First-principles data

NiAs-type CrTe (ferromagnetic configuration) was studied in HSE, where its maximum spin magnetic moment on a single atom equals 3.910 μ_B. In the lab, CrTe (NiAs type, P63/mmc) shows an ordered moment of 2.45 μB (for Cr).

Within HSE, In2GaAlAs4 (Pm) (-3% biaxial strain in the (100) plane) is found to have a calculated lowest direct bandgap of 0.714 eV.

Ta3Nb2Ru5 (P4/mmm) (-3% biaxial strain in the (110) plane) was studied in GGA-PBEsol (remark: doubtful), where its E_strain equals 28.50 meV per atom.

Within GGA-PBE, BeCdSi2P4 (#82) is found to have a Debye characteristic temperature from elastic data of 491.6 K.

Sc2S2Se (I-4m2) was studied in SevenNet-0 (machine-learned potential), where its volume per atom equals 24 Å³ per atom.

Ti3CN2 (#12) was studied in PET-OMAD-S (machine-learned potential), where its ΔH_f equals -1.7 eV/atom.

Within GGA-PBEsol, SiO2 (P6222) (+2.4% biaxial strain in the (10-10) plane) is found to have a volume per atom of 14 Å³ per atom. Experiment gives unstrained SiO2 (P6222) a volume of 13.23 Å³/atom (diffraction).

VW2NbS8 (#25) (uniaxial strain ∥ [100]: +1%) was studied in PBE+D3(BJ) (remark: doubtful), where its maximum spin magnetic moment on a single atom equals 0.819 μ_B.

Within GGA-PBE, Si2CSn (#25) is found to have a volume per atom of 18 Å³ per atom.

Within r²SCAN, La8Co4O17 (#5) is found to have a maximum spin magnetic moment on a single atom of 2.490 μ_B.

Within GGA-PBE, Sc3CdC (Pm-3m) is found to have a bulk modulus B of 92 GPa.

CdHgS2 (#156) (+0.8% biaxial strain parallel to (10-10)) was studied in HSE06@PBE, where its calculated band gap E_g equals 1.1 eV.

Within GGA-PBEsol, MgCdGeSiO6 (#146) (-1.5% biaxial strain parallel to (0001)) is found to have a calculated lowest direct bandgap of 3.446 eV.

SnSi4C5 (I-4m2) (-1.5% biaxial strain in the (001) plane) was studied in GGA-PBE (remark: doubtful), where its mean electronic dielectric constant ε_∞ equals 7.516 and its n_∞ (orientational average) equals 2.741.

FePt2Ni3 (#123) (+2% biaxial strain in (001), no Poisson relaxation) was studied in GGA-PBEsol, where its D(E) averaged from about 0.2 eV below to about 0.2 eV above E_F equals 1.337 states/eV per atom, its spin polarization near the Fermi level equals -58.94 %, its maximum spin magnetic moment on a single atom equals 2.813 μ_B, its E_strain equals 14.95 meV per atom and its ⟨σ_∥⟩ (tension positive) equals 9.411 GPa.

CdCl2-type NiCl2 (#166) was studied in LDA+U, where its maximum spin magnetic moment on a single atom equals 1.679 μ_B. Experimentally, it has an ordered moment of 2.11 μB (for Ni).

Ta5NbC6 (#174) (under 3 GPa) was studied in rSCAN, where its calculated band gap E_g equals 0.0 eV.

MgZn2O3 (Cm) (+0.75% biaxial strain in the (001) plane) was studied in DFT-LDA, where its calculated band gap E_g equals 1.6 eV. Measurements on MgZn2O3 (alloy, P63mc) find a band gap of 3.99 eV (film, optical transmission).

Within r²SCAN, Cd2Zn3Se2Te3 (#160) is found to have a ΔH_f of -0.6 eV/atom.

Se (#152) was studied in RPBE+D3 (remark: doubtful: it relaxed to a cell whose proportions differ from the given one's by over 8%), where its elastic stiffness coefficient c33 equals 78.75 GPa, its elastic stiffness coefficient c44 equals 19.34 GPa, its VRH Poisson's ratio equals 0.234, its longitudinal wave velocity of the polycrystalline aggregate equals 2.406 km/s, its isotropic aggregate V_S equals 1.419 km/s and its Debye characteristic temperature from elastic data equals 154.6 K. Measurements on Se (amorphous) find a Poisson's ratio of 0.33, a longitudinal speed of sound of 1.84 km/s (ultrasonic) and a transverse speed of sound of 0.96 km/s (290 K). Measurements on Se (hexagonal, P3121) find a Debye temperature of 151.7 K (calorimetric).

Within BLYP, Nb2MoRu3Si3 (#38) is found to have a D(E) averaged from about 0.2 eV below to about 0.2 eV above E_F of 0.856 states/eV per atom.

wurtzite GaAs (uniaxial strain ∥ [0001]: +3.6%) was studied in MS2, where its E_strain equals 13.19 meV per atom and its axial stress under uniaxial loading (tensile positive) equals 5.027 GPa.

Li2ZnCdP2 (#115) (uniaxial strain ∥ [100]: +1%) was studied in GGA-PBE, where its lattice constant c equals 5.933 Å, its D_calc equals 3.990 g/cm^3, its average nearest-neighbor distance equals 2.551 Å, its shortest bond length from Zn to its first coordination sphere equals 2.508 Å, its distance from Zn to its farthest first-shell neighbor equals 2.527 Å and its avg. transverse strain ε_T equals -0.197 %.

Ga2Al2P3As (Pm) (+2.4% biaxial strain in the (100) plane) was studied in rSCAN, where its average electron effective mass equals 0.14 mₑ.